Computed values

HfN4Zr3 (C2/m, #12), +0.8% [010] uniaxial strain by r²SCAN -> longest distance from Zr to its first shell of neighbours 2.327 Å, mean transverse strain -0.219 %
FeMnNi3Pt3 (P4mm, #99) by MACE-MPA-0 (machine-learned potential) -> shear modulus (Hill average) 92.14 GPa, Young's modulus (Hill average) 241.1 GPa, elastic constant C11 300.4 GPa, elastic constant C12 164.5 GPa, elastic constant C13 169.8 GPa, elastic constant C33 278.9 GPa
InGaScAlO6 (Cm), +1.2% biaxial strain in the (001) plane by PBEsol -> volume 12.0 Å³/atom
ReS2Se2Sn (P3m1, #156), (0001)-plane biaxial strain: +1.5%, cell clamped out of plane by PBE+D3(BJ) -> mean distance to the nearest neighbour 2.561 Å, shortest distance from Se to its first shell of neighbours 2.562 Å, longest distance from Se to its first shell of neighbours 2.714 Å
HfPdPtSi2Zr (Pmc21, #26), -0.8% (010) biaxial strain by CHGNet 0.3.0 (machine-learned potential) -> volume 16.4 Å³/atom
Sr2HfTiO6 (I4/m), +2% uniaxial strain along [110], other dimensions held by PBE (remark: doubtful) -> mean electron mass 0.83 m_e
O4TaV (I-4m2, #119), -3% (110) biaxial strain by PBEsol -> net moment 0.32 μB/atom
Mo5Ti (P4/mmm, #123), +1% [100] uniaxial strain by CHGNet 0.3.0 (machine-learned potential) -> energy relative to the unstrained cell 0.704 meV/atom, uniaxial stress, positive in tension 1.352 GPa
Si2TiZr (Pmmm, #47) by r²SCAN -> volume 16.2 Å³/atom
Ge2PbSn (Pmm2, #25) by PBEsol -> energy of formation 0.18 eV/atom
CoMnSn2 (Fm-3m, #225), (111)-plane biaxial strain: -2.4%, cell clamped out of plane by LAK (remark: not the ground state) -> net moment 0.89 μB/atom
AlAsNiPt (Pmn21, #31) by PBE -> longest distance from As to its first shell of neighbours 2.878 Å
Bi6NaY (P4/mmm, #123), +0.75% [001] uniaxial strain by PBEsol -> lattice constant a 4.802 Å, lattice constant c 10.06 Å, density 9.774 g/cm³, mean distance to the nearest neighbour 3.396 Å, shortest distance from Na to its first shell of neighbours 3.396 Å, longest distance from Na to its first shell of neighbours 3.490 Å
Cl8SbTa (Cmmm, #65), at a pressure of 2 GPa by PBE+D3(BJ) -> mean electron mass 0.52 m_e
BBaC7 (Amm2, #38) by PBEsol -> energy of formation -0.15 eV/atom
S4VZr (P-6m2, #187) by PBE+D3(BJ) -> net moment 0.13 μB/atom
alpha-germanium monoselenide, -0.75% [001] uniaxial strain by rev-vdW-DF2 -> hole mass (harmonic mean over directions) 0.317 m_e
GeS4Sn, 2D sheet by r²SCAN -> calculated smallest direct gap 1.489 eV
LiAsSe2 (P4/mmm) by PET-OMAD-S (machine-learned potential) -> volume 19.2 Å³/atom; vs experiment: LiAsSe2 (Cc): volume = 21.74 Å³/atom (100 K, diffraction)
P2S3Y4 (P-6m2, #187) by MACE-MPA-0 (machine-learned potential) (remark: without LO-TO splitting) -> top optical phonon 359 cm-1
BiSbSnTe4, 2D sheet by PBEsol -> calculated smallest direct gap 0.784 eV
TiMoN2O2 (C2/m) by PBE -> hole mass (harmonic mean over directions) 1.903 m_e
Ge3Pb2Si (P3m1, #156) by PBEsol -> density of states within about 0.4 eV of the Fermi level 0.320 states/eV per atom
HfN3Nb2 (P-3m1, #164) by PET-MAD-S 1.6 (machine-learned potential) -> volume 11.1 Å³/atom